Computed values

Compound; Space group; Case; Functional; Remark; Result; expt.
zircon-type YAsO4; I41/amd; temperature: 300; Boltzmann equation in r2SCAN; -; "Tr(κ_L)/3 at 300 K from DFT (r2SCAN) and the Boltzmann transport equation 13.44 W/m·K; lattice thermal conductivity along the least conductive direction at 300 K (BTE, r2SCAN) 11.14 W/m·K; κ_L anisotropy (max/min) at 300 K from the r²SCAN phonon BTE 1.62; mean relative phonon linewidth at 300 K (BTE, r2SCAN) 1.20 %; relative coherence contribution to the lattice thermal conductivity at 300 K (BTE, r2SCAN) 3.00 %"; -
W2SeS3; No. 187; temperature: 300; Boltzmann equation in r2SCAN+D4; -; "Tr(κ_L)/3 at 300 K from DFT (r2SCAN) and the Boltzmann transport equation 98.56 W/m·K; lattice thermal conductivity along the least conductive direction at 300 K (BTE, r2SCAN) 0.99 W/m·K; κ_L,max/κ_L,min (r2SCAN+vdW, 300 K) 148.4; mean phonon Γ/ω (r2SCAN+vdW, 300 K) 0.2 %; relative coherence contribution to the lattice thermal conductivity at 300 K (BTE, r2SCAN) 0.00 %"; -
Hg2CdZnTe4; No. 121; temperature: 300; Boltzmann equation in r2SCAN+rVV10; -; "Tr(κ_L)/3 at 300 K from DFT (r2SCAN) and the Boltzmann transport equation 0.89 W/m·K; lattice thermal conductivity along the least conductive direction at 300 K (BTE, r2SCAN) 0.72 W/m·K; κ_L anisotropy (max/min) at 300 K from the r²SCAN phonon BTE 1.35; mean relative phonon linewidth at 300 K (BTE, r2SCAN) 5.29 %; relative coherence contribution to the lattice thermal conductivity at 300 K (BTE, r2SCAN) 11.00 %"; -
Be2Si7S16; No. 121; temperature: 300; Boltzmann equation in r2SCAN; -; "Tr(κ_L)/3 at 300 K from DFT (r2SCAN) and the Boltzmann transport equation 4.18 W/m·K; r2SCAN average phonon linewidth-to-frequency ratio at 300 K 1.2 %; relative coherence contribution to the lattice thermal conductivity at 300 K (BTE, r2SCAN) 8.71 %"; -
zinc-blende CdS; -; temperature: 300; Boltzmann equation in r2SCAN+rVV10; -; "Tr(κ_L)/3 at 300 K from DFT (r2SCAN) and the Boltzmann transport equation 12.83 W/m·K; lattice thermal conductivity along the least conductive direction at 300 K (BTE, r2SCAN) 12.83 W/m·K; κ_L anisotropy (max/min) at 300 K from the r²SCAN phonon BTE 1.00; mean phonon Γ/ω (r2SCAN+vdW, 300 K) 0.9 %; relative coherence contribution to the lattice thermal conductivity at 300 K (BTE, r2SCAN) 0.59 %"; CdS (P63mc): thermal conductivity 20 W/(m K) (283 K, handbook value)
BaSr3In5Ga3Ge15; No. 146; temperature: 300; Boltzmann equation in r2SCAN; -; "Tr(κ_L)/3 at 300 K from DFT (r2SCAN) and the Boltzmann transport equation 0.41 W/m·K; lattice thermal conductivity along the least conductive direction at 300 K (BTE, r2SCAN) 0.39 W/m·K; κ_L anisotropy (max/min) at 300 K from the r²SCAN phonon BTE 1.14; mean relative phonon linewidth at 300 K (BTE, r2SCAN) 3.66 %; relative coherence contribution to the lattice thermal conductivity at 300 K (BTE, r2SCAN) 52.68 %"; -
Hg2W3MoSe6S2; No. 164; temperature: 300; Boltzmann equation in r2SCAN+rVV10; -; "Tr(κ_L)/3 at 300 K from DFT (r2SCAN) and the Boltzmann transport equation 7.59 W/m·K; mean relative phonon linewidth at 300 K (BTE, r2SCAN) 5.80 %; relative coherence contribution to the lattice thermal conductivity at 300 K (BTE, r2SCAN) 3.00 %"; -
Ag2Ti2VO6(PO4); No. 33; temperature: 300; Boltzmann equation in r2SCAN+rVV10; -; "Tr(κ_L)/3 at 300 K from DFT (r2SCAN) and the Boltzmann transport equation 0.99 W/m·K; lattice thermal conductivity along the least conductive direction at 300 K (BTE, r2SCAN) 0.85 W/m·K; κ_L anisotropy (max/min) at 300 K from the r²SCAN phonon BTE 1.28; mean phonon Γ/ω (r2SCAN+vdW, 300 K) 5.4 %; relative coherence contribution to the lattice thermal conductivity at 300 K (dispersion-corrected r2SCAN) 72 %"; -
Be2SiO4; No. 82; temperature: 300; Boltzmann equation in r2SCAN; -; "Tr(κ_L)/3 at 300 K from DFT (r2SCAN) and the Boltzmann transport equation 83.27 W/m·K; lattice thermal conductivity along the least conductive direction at 300 K (BTE, r2SCAN) 78.05 W/m·K; κ_L anisotropy (max/min) at 300 K from the r²SCAN phonon BTE 1.10; mean relative phonon linewidth at 300 K (BTE, r2SCAN) 0.33 %; relative coherence contribution to the lattice thermal conductivity at 300 K (BTE, r2SCAN) 0.13 %"; -
Mg2AlNbO6; No. 146; temperature: 300, grain: 20; Boltzmann equation in r2SCAN; -; "Tr(κ_L)/3 at 300 K from DFT (r2SCAN) and the Boltzmann transport equation 8.35 W/m·K; lattice thermal conductivity along the least conductive direction at 300 K (BTE, r2SCAN) 7.47 W/m·K; κ_L anisotropy (max/min) at 300 K from the r²SCAN phonon BTE 1.18; mean relative phonon linewidth at 300 K (BTE, r2SCAN) 1.87 %; relative coherence contribution to the lattice thermal conductivity at 300 K (BTE, r2SCAN) 5.05 %; mean phonon thermal conductivity κ_ph at 300 K and 20 nm grain size calculated with the r2SCAN functional 3 W/m·K"; -
CdIn6As4Se4; No. 216; temperature: 300; Boltzmann equation in r2SCAN+rVV10; -; "Tr(κ_L)/3 at 300 K from DFT (r2SCAN) and the Boltzmann transport equation 5.31 W/m·K; lattice thermal conductivity along the least conductive direction at 300 K (BTE, r2SCAN) 5.31 W/m·K; κ_L anisotropy (max/min) at 300 K from the r²SCAN phonon BTE 1.00; mean relative phonon linewidth at 300 K (BTE, r2SCAN) 1.16 %; relative coherence contribution to the lattice thermal conductivity at 300 K (BTE, r2SCAN) 2.68 %"; -
Pb3BiNiNb3O13; No. 9; temperature: 300; Boltzmann equation in r2SCAN; without scattering by spins; "Tr(κ_L)/3 at 300 K from DFT (r2SCAN) and the Boltzmann transport equation 0.94 W/m·K; lattice thermal conductivity along the least conductive direction at 300 K (BTE, r2SCAN) 0.89 W/m·K; κ_L anisotropy (max/min) at 300 K from the r²SCAN phonon BTE 1.15"; -
Al2WSi2O3N4; P3m1; temperature: 300; Boltzmann equation in r2SCAN+rVV10; -; "Tr(κ_L)/3 at 300 K from DFT (r2SCAN) and the Boltzmann transport equation 72.70 W/m·K; mean relative phonon linewidth at 300 K (BTE, r2SCAN) 0.84 %; relative coherence contribution to the lattice thermal conductivity at 300 K (BTE, r2SCAN) 0.34 %"; -
AuAsTe; No. 15; temperature: 300; Boltzmann equation in r2SCAN+rVV10; -; "Tr(κ_L)/3 at 300 K from DFT (r2SCAN) and the Boltzmann transport equation 3.68 W/m·K; lattice thermal conductivity along the least conductive direction at 300 K (BTE, r2SCAN) 1.88 W/m·K; κ_L anisotropy (max/min) at 300 K from the r²SCAN phonon BTE 2.61; mean relative phonon linewidth at 300 K (BTE, r2SCAN) 0.85 %; relative coherence contribution to the lattice thermal conductivity at 300 K (BTE, r2SCAN) 1.60 %"; -
Pt3SeS2; P42/mmc; temperature: 300; Boltzmann equation in r2SCAN; -; "Tr(κ_L)/3 at 300 K from DFT (r2SCAN) and the Boltzmann transport equation 43.49 W/m·K; lattice thermal conductivity along the least conductive direction at 300 K (BTE, r2SCAN) 32.64 W/m·K; κ_L anisotropy (max/min) at 300 K from the r²SCAN phonon BTE 1.50; mean relative phonon linewidth at 300 K (BTE, r2SCAN) 0.28 %; relative coherence contribution to the lattice thermal conductivity at 300 K (BTE, r2SCAN) 0.39 %"; -
wurtsalt ZnZrN2; P3m1; temperature: 300, grain: 20; Boltzmann equation in r2SCAN; -; "Tr(κ_L)/3 at 300 K from DFT (r2SCAN) and the Boltzmann transport equation 7.83 W/m·K; lattice thermal conductivity along the least conductive direction at 300 K (BTE, r2SCAN) 7.02 W/m·K; κ_L anisotropy (max/min) at 300 K from the r²SCAN phonon BTE 1.17; mean relative phonon linewidth at 300 K (BTE, r2SCAN) 3.41 %; relative coherence contribution to the lattice thermal conductivity at 300 K (BTE, r2SCAN) 3.05 %; mean phonon thermal conductivity κ_ph at 300 K and 20 nm grain size calculated with the r2SCAN functional 3.9 W/m·K"; -